According to PBE, the (001) marcasite FeTe$_2$ surface (Pnnm) (thickness t = 5.8 Å) (remark: doubtful) has a N(E) within ~0.2 eV of E$_F$ of 1.249 states/eV per atom. At the PBE level, Zn incorporated on the Ga sublattice in zinc blende GaSb (1 of 16 replaced) shows an a-axis lattice constant of 6.206 Å, an avg. dopant–NN distance (4 neighbors) of 2.648 Å and a change in average atomic volume of -0.425 %. At the PBE level, the (11-20) surface of NbMo2CN2 (P3m1) (7.3 Å film) shows a surface energy σ of 2.55 J m⁻². According to PET-OMAD-S (machine-learned potential), Al$_2$Ga$_3$As$_4$Sb (R3m) has a Hill-averaged shear modulus G$_H$ of 34.29 GPa, a VRH Young's modulus of 86.30 GPa, a C$_{11}$ of 110.8 GPa, a C$_{12}$ of 36.15 GPa, a C$_{13}$ of 29.81 GPa and a C$_{33}$ of 123.1 GPa. At the PBEsol level, La2Zn6Sn3 (P-62m) shows a N(E) within ~0.4 eV of E$_F$ of 0.222 states/eV per atom. At the r2SCAN level, the (110) cubic LuH$_2$ surface (thickness t = 5.3 Å) shows a work function φ of 2.21 eV. At the PBE level, neutral In on the Al site (site 3 of 3) in Al$_3$Ga$_2$InAs$_2$P$_4$ (P1) (36-site supercell, all Δμ = 0 relative to the elemental phases) (remark: doubtful: it includes the strain energy of another functional's geometry) shows an E$_{form}$ of 0.97 eV. At the BLYP level, AlScN$_2$ (R$\bar{3}$m) shows a calculated band-gap energy of 0.87 eV. According to HSE06, the (11$\bar{2}$0) Zn$_4$HgSe$_3$Te$_2$ surface (R3m) (thickness t = 8.3 Å) has a calculated band-gap energy of 2.23 eV. At the PBEsol level, the (11$\bar{2}$0) Ru$_2$N surface (R$\bar{3}$m) (thickness t = 5.4 Å) shows a work function φ of 5.65 eV. At the PBE level, Cu2PtWO6 (R-3) shows a calculated HOMO-LUMO energy gap ΔE$_{HL}$ of 0.138 eV. At the PET-OMAD-S (machine-learned potential) level, Ba substituting for K (19-fold site) in K2Ag8Te3Se3 (Pmm2) (1 in 4) shows a substitution energy of -2.11 eV. At the PBE level, a neutral Sn-site vacancy in Si$_4$Ge$_3$Sn (P3m1) (supercell of 32 atoms) shows an average outward relaxation of the first-neighbor shell around the defect of -0.464 Å and a max. displacement of host atoms of 0.612 Å. At the r2SCAN level, NiLiO$_2$ (I4$_1$/amd) shows a N(E) within ~0.4 eV of E$_F$ of 0.277 states/eV per atom. At the PBEsol level, the (001) MoPt2-type Ni$_2$V surface (thickness t = 15.0 Å) shows a work function φ of 5.00 eV. At the PBEsol level, the (010) NiPtGeSi surface (Pmc2$_1$) (thickness t = 5.9 Å) shows a work function φ of 4.80 eV. According to r2SCAN, the (110) WIrO$_5$ surface (Amm2) (thickness t = 5.5 Å) (remark: doubtful: it includes the strain energy of another functional's geometry) has a surface energy σ of 0.94 J m⁻². At the PET-OMat-S (machine-learned potential) level, the (100) SnSi$_2$CGe$_2$ surface (Imm2) (thickness t = 3.8 Å) shows a surface energy σ of 0.81 J m⁻². According to PBEsol, Zn incorporated on the Al sublattice in fluorite-type CuAl$_2$ (1 of 16 replaced) has a N(E) within ~0.4 eV of E$_F$ of 0.278 states/eV per atom. According to PBE, As incorporated on the Se sublattice in a sheet of SnSSe (14.3% As substitution) (remark: doubtful) has a work function φ of 5.77 eV. At the PBEsol level, the (010) marcasite-type NaO$_2$ surface (thickness t = 11.1 Å) shows a N(E) within ~0.2 eV of E$_F$ of 1.159 states/eV per atom. According to HSEsol, beta-Ge$_3$N$_4$ has a calculated largest E$_g$ near the Fermi energy of 3.284 eV and a calculated HOMO-LUMO energy gap ΔE$_{HL}$ of 3.284 eV. According to PBEsol, the (001) surface of rock-salt SnSe (Fm-3m) (14.9 Å film) has a mean nearest-neighbour (NN) spacing of 2.839 Å, a height difference between the highest and lowest nuclei in the film of 11.72 Å and a closest atom–atom distance of 2.797 Å. According to r2SCAN+D4, the neutral Al self-interstitial in Al$_5$PAs$_3$Sb (P1) (30-site supercell, all Δμ = 0 relative to the elemental phases) (remark: doubtful: it includes the strain energy of another functional's geometry) has an E$_{form}$ of 3.41 eV. At the MACE-MPA-0 (machine-learned potential) level, InSc$_3$Fe$_2$S$_8$ (R$\bar{3}$m) shows a Hill-averaged shear modulus G$_H$ of 22.70 GPa, a VRH Young's modulus of 62.21 GPa, a highest phonon frequency at q = 0 for the cell used in the calculation of 318.6 cm^-1, a mixing energy relative to FeIn$_2$S$_4$ and FeSc$_2$S$_4$ in the Fd$\bar{3}$m structure of 16.13 meV atom⁻¹, a Poisson's ratio ν$_H$ in the Hill approximation of 0.370 and a polycrystalline longitudinal sound velocity of 5.623 km s⁻¹. According to MEAM (force field), MnCo3 (R-3m) has a V/N of 11.2 Å3/atom. In experiments on WS2 (R3m), the electron affinity is 3.62 eV (film, 1 layer, inverse photoemission with UPS). At the BLYP level, a 2D sheet of 2H-WS$_2$ (P6$_3$/mmc) (2L) shows an E$_{vac}$ − E$_{CBM}$ of 3.67 eV. In experiments on TaC (phase not stated), the mean surface energy is 1.29 J/m² (1373 K). At the PBEsol level, the (110) surface of rock-salt TaC (Fm-3m) (11.0 Å film) shows a surface energy σ of 3.61 J m⁻². At the PBE level, the (11$\bar{2}$0) MoWN$_2$ surface (P6$_3$/mmc) (thickness t = 5.7 Å) shows a calculated band-gap energy of 0.00 eV. At the MACE-MPA-0 (machine-learned potential) level, Hg incorporated on the Zn sublattice in SnZnCu$_2$S$_4$ (I$\bar{4}$) (1 of 4 replaced) shows a substitution energy of 1.44 eV. According to LDA, neutral Ru on the Co site in CoIrRu (P3m1) (supercell of 27 atoms) has a N(E) within ~0.4 eV of E$_F$ of 1.251 states/eV per atom, a near-E$_F$ spin polarization of -1.31 % and a maximum spin magnetic moment on a single atom of 0.710 Bohr magnetons. At the PBE level, Zn$_4$TeSe$_3$ (P$\bar{4}$3m) shows a m$_h$* (harmonic average over directions) of 0.196 m_e, a Hill-averaged shear modulus G$_H$ of 26.31 GPa, a VRH Young's modulus of 67.61 GPa, a highest phonon frequency at q = 0 for the cell used in the calculation of 187.6 cm^-1 and a mixing energy relative to ZnTe and ZnSe in the F$\bar{4}$3m structure of 17.40 meV atom⁻¹.